Calculated properties

According to DFT (LDA), the (110) surface plane of B2 YCu (4.8 Å thick layer) (remark: doubtful: it includes the strain energy of another functional's geometry) has a surface energy of 1.23 J/m².
According to DFT-PBE, the (11-20) surface plane of ordered Cd0.5Hg0.5S (R3m) (4.2 Å thick layer) has a calculated smallest direct gap of 1.617 eV.
At the DFT-PBEsol level, the (010) surface plane of SiC (Cm) (4.3 Å thick layer) shows a surface energy of 1.10 J/m². In the lab, SiC (hexagonal, P63mc) shows a mean surface energy of 3 J/m².
According to DFT (LDA), the (0001) surface plane of beta-MoSi2 (P6222) (13.1 Å thick layer) has a surface energy of 2.35 J/m².
According to DFT-PBE, BiSbSTe2 (C2/m) has a formation energy of -0.18 eV per atom.
According to DFT-r2SCAN, an Al atom occupying a Ge lattice site (next to 4 Ge) in ordered Ge0.75Si0.25 (R3m) (on 1 of 21 sublattice sites) has a lattice constant a of 3.960 Å, a lattice constant c of 19.54 Å, a mean distance from the doped site to its 4 nearest neighbours of 2.452 Å and a change in volume per atom of 0.380 %.
At the AM05 level, the (110) surface of SiSe2 (I-42d) (8.0 Å film) (remark: doubtful: it includes the strain energy of another functional's geometry) shows a surface energy of 0.46 J/m².
At the DFT-PBEsol level, the (110) surface of TiSnSe4 (Imma) (7.8 Å film) shows an ionization energy of 5.72 eV.
According to DFT-PBEsol, the (10-10) surface of VMoN2 (P-3m1) (7.2 Å film) has a mean distance to the nearest neighbour of 2.013 Å, a distance between the film's outermost nuclei of 6.050 Å and a shortest distance between two atoms of 1.953 Å.
According to PET-OMAD-S (machine-learned potential), the (010) surface plane of GeZrO4 (Cmmm) (6.7 Å thick layer) has a surface energy of 0.92 J/m².
At the LDA (VWN) level, a (001)-oriented film of NaTl (thickness ≈ 8 Å, Mg substituted for the outermost Na) shows a density of states within about 0.2 eV of the Fermi level of 0.694 states/eV per atom.
At the DFT-PBEsol level, the (0001) surface plane of C40 VSi2 (10.5 Å thick layer) shows a work function of 4.19 eV. As measured, VSi2 (P6422) has a work function of 4.63 eV (photoemission in ultrahigh vacuum).
At the DFT-r2SCAN level, the (10-10) surface plane of hcp Al (4.9 Å thick layer) shows a work function of 4.06 eV. As measured, Al (Fm-3m) has a work function of 4.1 eV (gate electrode metal).
At the DFT-PBEsol level, a two-dimensional (2D) nanosheet of Pt3S3TeSe2 (remark: doubtful) shows an ionization energy of 5.18 eV.
According to DFT-PBE, Ga2AlAs2Sb (I-4m2) (remark: without LO-TO splitting) has a highest zone-center phonon of 344 cm⁻¹.
At the rSCAN level, a F atom occupying an O lattice site in Cu2OSe (P-4m2) (25% F doping) shows a density of states within about 0.4 eV of the Fermi level of 0.393 states/eV per atom.
According to HSE06@PBE, the (100) surface plane of GeSi5 (I-4m2) (slab thickness 7.8 Å, H-passivated) has an ionization energy of 5.07 eV.
According to HSEsol, the (100) surface plane of θ-Al2O3 (17.4 Å thick layer) has a calculated smallest direct gap of 6.163 eV. When bulk Al2O3 (α, R-3c) is measured, the band gap is 8.8 eV (direct).
At the DFT (LDA) level, ScSiGeNbTe8 (Cm) (remark: doubtful: it includes the strain energy of another functional's geometry) shows a formation energy of -0.36 eV per atom.
According to DFT-r2SCAN, MoRu2Ir2Al4 (P3m1) has a lattice constant a of 4.085 Å and a lattice constant c of 10.49 Å.
According to MACE-MPA-0 (machine-learned potential), KNbS2 (P63/mmc) has a volume of 20.4 Å³ per atom. In experiments on it, the volume is 19.65 Å³/atom (diffraction).
According to DFT-r2SCAN, Mg2Cd2ZnHgO6 (Cm) has a formation energy of -1.65 eV per atom.
According to TPSS, a neutral In antisite on the Ga site in ordered In0.5Ga0.25Al0.25Sb (R3m) (32-atom simulation cell, with respect to the elemental phases) (remark: doubtful: it includes the strain energy of another functional's geometry) has a formation energy of 0.19 eV.
According to DFT-r2SCAN, the (001) surface of bcc Fe (Im-3m) (4.3 Å film) has a calculated band gap of 0.00 eV. In experiments on bulk Fe (Im-3m), the band gap is 0 eV (a metal, no gap).